Simulation summary

With SevenNet-l3i5 (machine-learned potential), we obtain for GeHfO4 (#65) (-1.6% axial strain in the [001] direction) a strain energy of 2.927 meV/atom and a uniaxial stress σ (positive in tension) of -5.245 GPa.

Calculations on CIn2Te (#160) (+2% equibiaxial strain in (0001)) with PBEsol+D3(BJ) yield a calculated electronic band gap of 0.00 eV.

Calculations on O4SeTeY4 (#12) with PBE+D3(BJ) yield an E_f of -3.11 eV atom⁻¹.

Calculations on WMo3S8 (Pmm2) (+1.5% biaxial strain in the (010) plane) with r2SCAN+D3(BJ) yield a maximum first-shell W–neighbour separation r_max of 2.414 Å and a strain component in the direction normal to (010) of -0.556 %.

With MACE-MPA-0+D3(BJ) (machine-learned potential), we obtain for Bi2O6PbTi (#146) a softest optical mode frequency at q = 0 (negative if unstable) of 69.54 cm-1.

Calculations on MgZnO2 (Pm) with PBE yield a calculated electronic band gap of 1.81 eV. Measurements on MgZnO2 (alloy, P63mc) find a band gap of 4.5 eV (film).

With PET-OMAD-S (machine-learned potential), we obtain for BiTi3 (#194) (+1% equibiaxial strain in (0001)) an average volume per atom of 18.2 A^3/atom.

With r2SCAN, we obtain for MoOS3W (#74) an E_f of -0.75 eV atom⁻¹.

Calculations on Hf2Ge (I4/mcm) (-2% biaxial strain in the (001) plane) with RPBE yield a calculated electronic band gap of 0.00 eV. Experiment gives unstrained Hf2Ge (I4/mcm) a band gap of 0 eV (metallic, no gap).

Calculations on Ga2SSe (#187) with SevenNet-l3i5+D3(BJ) (machine-learned potential) yield an E_f of -0.63 eV atom⁻¹.

Calculations on tetragonal WO3 (P4/ncc) (+1.2% biaxial strain in the (001) plane) with r2SCAN yield a strain energy of 2.009 meV/atom and an average in-plane stress (σxx + σyy)/2 (tensile > 0) of 1.853 GPa.

With r2SCAN, we obtain for C2K2Pt (#164) (+1% axial strain in the [11-20] direction) a strain energy of 0.216 meV/atom and a uniaxial stress σ (positive in tension) of 0.289 GPa.

Calculations on ClIK2 (#166) with PBE yield an E_f of -1.77 eV atom⁻¹.

Calculations on Pd2NiSn (Pmmn) with PBE yield a near-Fermi-level density of states (DOS, window half-width ≈ 0.2 eV) of 0.497 states/eV per atom.

With PET-MAD-S 1.6 (machine-learned potential), we obtain for CdSe3Zn2 (#9) an E_f of -0.83 eV atom⁻¹.

With LDA, we obtain for a nanosheet of I2NbS2 a calculated electronic band gap of 1.45 eV.